Computed values

Calculations on CsPbBr3 in Cmcm with r2SCAN meta-GGA yield a hole conductivity effective mass (directional harmonic mean) of 0.653 m₀, a polycrystalline shear modulus in the Voigt-Reuss-Hill approximation of 7.19 GPa, a Hill Young's modulus EH of 18.92 GPa, a Poisson's ratio from the Hill-averaged bulk and shear moduli of 0.317, an isotropic aggregate VP of 2.325 km s⁻¹ and an isotropic aggregate VS of 1.204 km s⁻¹. In the lab, CsPbBr3 (Pnma) shows a hole mass of 0.24 m_e (single crystal, angle-resolved photoelectron spectroscopy) and a Young's modulus of 15.8 GPa. Calculations on the (110) surface of Zr2NbPd in P4/mmm (7.1 Å film) with r²SCAN+SOC (remark: doubtful: it includes the strain energy of another functional's geometry) yield a surface energy of 1.98 J m⁻². Calculations on WNi2 intermetallic in Immm with r2SCAN meta-GGA yield an a-axis lattice constant of 2.632 Å, a unit-cell edge length b of 3.606 Å, a unit-cell parameter c of 7.653 Å, a density of 13.77 g/cm3, an average nearest-neighbor distance of 2.531 Å and a minimum distance between any two atoms of 2.531 Å. With rVV10, we obtain for a sheet of MoReS3Te in Pm (5 layers) an energy of cleavage of 0.56 J m⁻².